Simulation summary

* HfZrPt2Ga4 (Amm2), at 16 GPa: r2SCAN lattice parameter along the a axis 6.172 Å, lattice parameter b 4.143 Å, unit-cell parameter c 9.592 Å, D_calc 12.71 g/cm³, mean nearest-neighbour distance 2.519 Å, smallest first-neighbour distance of zirconium 2.748 Å
* zinc-blende CdSe, -0.8% [111] uniaxial strain: r2SCAN lattice parameter along the a axis 6.132 Å, D_calc 5.513 g/cm³, mean nearest-neighbour distance 2.653 Å, smallest first-neighbour distance of selenium 2.653 Å, longest Se–neighbour distance in the first coordination sphere 2.656 Å, average transverse strain 0.248 % [experimental value: unstrained CdSe (sphalerite, F-43m): a = 6.05 Å (298 K); unstrained CdSe (zinc blende, F-43m): density 5.66 g/cm³]
* tantalum niobium tungsten carbide (Ta2NbWC2) (P3m1): r2SCAN lattice parameter along the a axis 3.102 Å, unit-cell parameter c 9.724 Å, D_calc 13.58 g/cm³, mean nearest-neighbour distance 2.166 Å
* magnesium zinc oxide (Mg3Zn2O5) (R-3m): r2SCAN lattice parameter along the a axis 2.994 Å, unit-cell parameter c 36.53 Å, D_calc 4.984 g/cm³, mean nearest-neighbour distance 2.104 Å, smallest first-neighbour distance of magnesium 2.093 Å, longest Mg–neighbour distance in the first coordination sphere 2.109 Å
* CdZnSSe (P-4m2): r2SCAN lattice parameter along the a axis 4.055 Å, unit-cell parameter c 11.64 Å, D_calc 5.011 g/cm³, mean nearest-neighbour distance 2.446 Å
* In3P2As (C222): r2SCAN lattice parameter along the a axis 5.973 Å, lattice parameter b 17.91 Å, unit-cell parameter c 5.974 Å, D_calc 5.001 g/cm³, mean nearest-neighbour distance 2.575 Å
* H4PF (P-43m): r2SCAN lattice parameter along the a axis 3.742 Å, D_calc 1.711 g/cm³, mean nearest-neighbour distance 1.488 Å, average distance between P and its 4 nearest neighbours 1.422 Å
* intermetallic AuIn2 (Fm-3m): r2SCAN lattice parameter along the a axis 6.575 Å, D_calc 9.967 g/cm³, mean nearest-neighbour distance 2.847 Å [experimental value: a = 6.5 Å (C1 (fluorite or antifluorite type)), density 10.3 g/cm³]
* lanthanum selenide (LaSe2) (Immm), (010)-plane biaxial strain: +2.25%: r2SCAN lattice parameter along the a axis 4.457 Å, lattice parameter b 5.791 Å, unit-cell parameter c 14.28 Å, D_calc 5.350 g/cm³, mean nearest-neighbour distance 2.772 Å, smallest first-neighbour distance of lanthanum 2.968 Å
* Ag4Cl3Br (I-42m), -1.5% [001] uniaxial strain: r2SCAN lattice parameter along the a axis 6.095 Å, unit-cell parameter c 11.92 Å, D_calc 4.633 g/cm³, mean nearest-neighbour distance 2.607 Å, smallest first-neighbour distance of silver 2.592 Å, longest Ag–neighbour distance in the first coordination sphere 2.701 Å
* NiAs-type MgTe (P63/mmc): r2SCAN lattice parameter along the a axis 4.208 Å, unit-cell parameter c 6.865 Å, D_calc 4.792 g/cm³, mean nearest-neighbour distance 2.975 Å, smallest first-neighbour distance of magnesium 2.975 Å, longest Mg–neighbour distance in the first coordination sphere 2.975 Å [experimental value: MgTe (wurtzite, P63mc): density 3.86 g/cm³ (calculated density)]
* strontium calcium bismuth oxide (SrCaBi4O8) (Cm), (100)-plane biaxial strain: +1.2%: r2SCAN+D3(BJ) lattice parameter along the a axis 19.04 Å, lattice parameter b 4.336 Å, unit-cell parameter c 6.032 Å, D_calc 7.308 g/cm³, mean nearest-neighbour distance 2.109 Å, smallest first-neighbour distance of oxygen 2.005 Å
* Li2SrSnSe4 (I-42m): r2SCAN lattice parameter along the a axis 7.041 Å, unit-cell parameter c 8.297 Å, D_calc 4.328 g/cm³, mean nearest-neighbour distance 2.636 Å, average distance between Se and its 3 nearest neighbours 2.577 Å
* barium cobalt germanide (BaCo2Ge2) (I4/mmm): PBEsol lattice parameter along the a axis 3.963 Å, unit-cell parameter c 11.97 Å, D_calc 7.074 g/cm³, mean nearest-neighbour distance 2.509 Å [experimental value: a = 4.09, c = 11.78 Å]
* AcSBr (P4/nmm): r2SCAN lattice parameter along the a axis 5.127 Å, unit-cell parameter c 7.338 Å, D_calc 5.836 g/cm³, mean nearest-neighbour distance 3.099 Å, average distance between S and its 4 nearest neighbours 2.969 Å
* AlBAs2 (P-4m2): r2SCAN lattice parameter along the a axis 3.660 Å, unit-cell parameter c 5.417 Å, D_calc 4.295 g/cm³, mean nearest-neighbour distance 2.223 Å, smallest first-neighbour distance of boron 2.163 Å, longest B–neighbour distance in the first coordination sphere 2.163 Å
* cesium rubidium sulfide (Cs3Rb5S4) (Pm): r2SCAN lattice parameter along the a axis 8.409 Å, lattice parameter b 5.232 Å, unit-cell parameter c 10.29 Å, D_calc 3.501 g/cm³, mean nearest-neighbour distance 3.345 Å, β (conventional cell) 90.25 degrees
* Cd2Zn3SeTe4 (R3m): r2SCAN lattice parameter along the a axis 4.383 Å, unit-cell parameter c 53.94 Å, D_calc 5.609 g/cm³, mean nearest-neighbour distance 2.651 Å
* barium gold silver germanide (BaAuAgGe2) (F222): PBEsol lattice parameter along the a axis 6.457 Å, lattice parameter b 6.460 Å, unit-cell parameter c 10.59 Å, D_calc 8.836 g/cm³, mean nearest-neighbour distance 2.787 Å, average distance between Ge and its 5 nearest neighbours 2.641 Å
* strontium hafnium vanadium oxide (SrHfV2O8) (C2/m), +1.5% [001] uniaxial strain: r2SCAN lattice parameter along the a axis 8.700 Å, lattice parameter b 5.708 Å, unit-cell parameter c 7.454 Å, D_calc 4.451 g/cm³, mean nearest-neighbour distance 1.801 Å, smallest first-neighbour distance of oxygen 1.647 Å
* GaGe2Sb (I-42d): r2SCAN lattice parameter along the a axis 5.918 Å, unit-cell parameter c 11.89 Å, D_calc 5.371 g/cm³, mean nearest-neighbour distance 2.520 Å
* BaMg2SeS2 (Immm), +1.5% uniaxial strain along [001]: r2SCAN lattice parameter along the a axis 4.123 Å, lattice parameter b 5.252 Å, unit-cell parameter c 13.50 Å, D_calc 3.737 g/cm³, mean nearest-neighbour distance 2.668 Å, smallest first-neighbour distance of sulfur 2.507 Å
* cubic perovskite SrFeO3 (Pm-3m): r2SCAN lattice parameter along the a axis 3.829 Å, D_calc 5.665 g/cm³, mean nearest-neighbour distance 2.073 Å, average distance between Sr and its 12 nearest neighbours 2.707 Å [experimental value: a = 3.85 Å (perovskite), density 5.488 g/cm³ (perovskite, from unit-cell volume)]
* Al (Fm-3m), -3.6% uniaxial strain along [111]: r2SCAN (remark: doubtful: the k-mesh, or the interpolation on it, may be too coarse) lattice parameter along the a axis 3.969 Å, D_calc 2.870 g/cm³, mean nearest-neighbour distance 2.765 Å, smallest first-neighbour distance of aluminum 2.765 Å, longest Al–neighbour distance in the first coordination sphere 2.848 Å, average transverse strain 0.824 % [experimental value: unstrained Al (cubic, Fm-3m): a = 4.049 Å, density 2.7 g/cm³ (293 K)]